DFT results

SmGaTe2 in P21/m / HSE06+D3 / crystal density: 7.58 g/cm^3 / energy relative to competing phases: -16 meV/atom
trigonal Sr3Ga3SbSi2O14 in No. 150 / HSE06 hybrid DFT / calculated band gap: 5.5 eV
triclinic PbBiO(AsO4) in No. 2 / HSE06 hybrid DFT / calculated E_g (direct): 4.53 eV / calculated band gap with SOC: 4.05 eV
tetragonal BeCdSi2P4 in No. 82 / a fit to the RPA's screening (on r2SCAN's bands) / screening wavenumber: 1.26 Å⁻¹
LiGaSe2 in Pna21 / G0W0@r2SCAN / quasi-particle gap from single-shot GW: 3.78 eV [measured: band gap = 3.66 eV (at 80 K, from the optical absorption edge, on a single crystal)]
AgBe15Ge16P32 in P-4 / r2SCAN meta-GGA / B_0: 90 GPa
ScMnOs in Cmcm / r2SCAN meta-GGA / mean atomic volume: 16 Å³/atom
orthorhombic MgSnAsP in No. 24, (102)-oriented surface / r2SCAN+rVV10 / specific surface energy: 0.8 J m⁻²